Calculated properties

ZrVI$_6$ (space group P$\bar{3}$1m, no. 162)
functional: DFT (LDA)
remark: not the ground state
largest local spin magnetic moment μ$_{spin}$: 2.203 μB

Li$_2$CrOF$_5$ (space group Cm, no. 8)
functional: PBEsol+U
largest local spin magnetic moment μ$_{spin}$: 1.198 μB

Cu$_3$Nb$_2$O$_8$ (space group P$\bar{1}$, no. 2)
functional: DFT-HSE06
remark: not the ground state
largest local spin magnetic moment μ$_{spin}$: 0.761 μB
expt.: ordered moment 0.69 μB (triclinic, polar helicoidal magnetic phase, powder, for Cu, 1.6 K)

manganese telluride (space group I$\bar{4}$m2, no. 119)
functional: r2SCAN+SOC
largest local spin magnetic moment μ$_{spin}$: 4.375 μB
maximum magnitude of the site-projected orbital moment: 0.018 μB
expt.: MnTe (P63/mmc): ordered moment 4.62 μB (single crystal, for Mn, 2 K, single-crystal neutron diffraction)

Ba2V2Se2OF2 (space group I4/mmm), -1.5% uniaxial strain along [100]
functional: DFT-r2SCAN
remark: not the ground state
largest local spin magnetic moment μ$_{spin}$: 2.358 μB
energy difference ΔE with respect to the unstrained lattice: 1.748 meV per atom
σ$_{uniaxial}$ (tensile > 0): -1.929 GPa

CrSbF$_6$ (space group R$\bar{3}$, no. 148), sheared by +1.5% between the [1$\bar{1}$00] and [0001] axes
functional: DFT-HSE06
largest local spin magnetic moment μ$_{spin}$: 2.596 μB
energy difference ΔE with respect to the unstrained lattice: 0.333 meV per atom
tangential stress: 0.503 GPa

VInSbF$_6$ (space group P3, no. 143)
functional: optB88-vdW+U
largest local spin magnetic moment μ$_{spin}$: 2.755 μB

K2CrH5 (space group P4/mmm)
functional: HISS
largest local spin magnetic moment μ$_{spin}$: 2.435 μB